According to EAM (force field), Pd [Fm-3m] has an isotropic shear modulus μ (Hill approximation) of 49.39 GPa, a polycrystalline Young's modulus (Hill) of 136.6 GPa, an elastic modulus C11 of 232.8 GPa, an elastic modulus C12 of 175.7 GPa, an elastic modulus C44 of 71.31 GPa and a Poisson's ratio (Voigt–Reuss–Hill average) of 0.383. As measured, it has a shear modulus of 44 GPa (fcc), a Young's modulus of 112 GPa (fcc, 298 K), a C11 of 226.51 GPa (single crystal, 220 K), a C12 of 176.1 GPa (fcc), a C44 of 71.7 GPa (at room temperature, on a single crystal) and a Poisson's ratio of 0.39 (fcc).